Compound	Symmetry	Method	Remark	Result	experimental value
P-aurous bromide	-	HSE06	-	computed least direct gap 2.59 eV	-
SrLa4Ti4O15	P3c1	r2SCAN	-	shear modulus 77 GPa; Young's modulus 199 GPa	-
AsCaSn	P4/nmm	r2SCAN	-	volume 27.1 Å³ per atom	-
trisodium orthoborate	Cmcm	r2SCAN	-	net magnetic moment 0.00 μB per atom	-
CsF3Ra	R3c	r2SCAN	-	formation energy -3.51 eV per atom	-
tetradymite-type Sb2SeTe2	-	r2SCAN with spin-orbit coupling	-	inversion energy by r2SCAN (negative if inverted) -0.07 eV	-
Al2C4O6	C2/m	r2SCAN+rVV10	-	volume 10.9 Å³ per atom	-
O9Y2Zr3	P1	r2SCAN	-	electronic permittivity 4.51; lowest optical vibration at Γ 89 cm⁻¹; highest vibration at Γ, with the longitudinal shift 738 cm⁻¹; mean frequency of the polar vibrations 164 cm⁻¹	-
BeLaSi3Th	C222_1	phonons alone in r2SCAN, at 300 K	-	mean free path of electrons at 300 K in r2SCAN 6.9 nm	-
beta-tellurium(I) iodide	-	r2SCAN+rVV10	-	density 5.46 g/cm³; energy above competing phases 0 meV/atom; cohesive energy 2.07 eV/atom	density = 5.56 g/cm³ (β, single crystal)
alpha-dipotassium ditelluride	-	r2SCAN+rVV10 with independent particles and HSE06's gap, at long wavelengths	-	long-wave birefringence by independent particles 0.786; long-wave refractive index by independent particles 2.16	-
VWP2	P63/mmc	PBEsol	-	volume 13.6 Å³ per atom	-
As2Te2Se	R-3m	r2SCAN, averaged at 300 K	-	mean hole mass 0.28 mₑ	-
HgNa	I4/mmm	r2SCAN	-	density 7.36 g/cm³; energy above competing phases -16 meV/atom; cohesive energy 1.03 eV/atom; states at Fermi level 0.42 per eV per atom	-
β-molybdenum monoboride	-	PBEsol, Reuss's bound at 300 K	-	Reuss bulk modulus at 300 K by PBEsol 317 GPa	MoB (I41/amd): bulk modulus = 311 GPa (powder, angle-dispersive X-ray diffraction in a diamond anvil cell)
In3Lu2ThY2	Cmcm	r2SCAN	the magnetic order is undecided	largest atomic moment 0.06 μB; magnetisation 0.02 T; size of the spin polarisation at Fermi level 17 %; lead of parallel spins over the best other order 2 meV per magnetic atom	-
RbAsH2	C2	r2SCAN	-	electronic permittivity by r2SCAN 3.27	-
Zn2P2Se6	R-3	a calculation of effective masses (r2SCAN on HSE06+D3's structure, without spin-orbit coupling)	-	hole mass in the lightest direction 0.47 mₑ; holes' distance to the next band at their edge 0.65 eV; electrons' least distance to the next band, among the states near their edge 0.75 eV; holes' least distance to the next band, among the states near their edge 0.36 eV; distance from the electrons' edge to the other spin's 0.00 eV; distance from the holes' edge to the other spin's 0.00 eV	-
caesium peroxide	Immm	r2SCAN+rVV10	-	hole mass in the heaviest direction 2.88 mₑ; holes' distance to the next band at their edge 0.73 eV; electrons' least distance to the next band, among the states near their edge 0.48 eV; holes' least distance to the next band, among the states near their edge 0.58 eV; distance from the electrons' edge to the other spin's 0.00 eV; distance from the holes' edge to the other spin's 0.00 eV	-
F7RbSb2	P2_1/m	r2SCAN, of the electrons alone, at long wavelengths	-	refractive index 1.537; birefringence 0.062	-
Na4O12OsTi3	Pc	r2SCAN	-	formation energy -2.35 eV per atom	-
fluorite-type cobalt disilicide	-	r2SCAN	-	volume 12.5 Å³ per atom	volume = 12.87 Å³/atom (diffraction)
KZn4SnAs2	R-3m	PBEsol	-	resistivity at 300 K 42.0 μΩ cm	-
AgCaP	P6_3/mmc	HSE06	-	computed band gap 0.79 eV	-